HSEsol gives K2AgIn3Se6 (space group C2/c) an a-axis length of 11.684 Å, a lattice parameter b of 11.666 Å, a lattice parameter c of 21.176 Å and a unit-cell angle β of 98.19 °. DFT (PBE) gives chloropyromorphite (Pb5(PO4)3Cl) an atomic volume of 16 Å^3/atom. Experimentally, it has a volume of 15.09 Å³/atom (diffraction). SCAN predicts that double perovskite Ba2MgWO6 (remark: without LO-TO splitting) has a highest Γ-point phonon frequency of 816 1/cm. Experiment gives it a highest zone-centre phonon of 812 cm⁻¹ (powder, Raman). r2SCANh predicts that matlockite-type BiOCl (remark: the highest of several in any direction) has an ω_LO(q → 0) of 552 1/cm.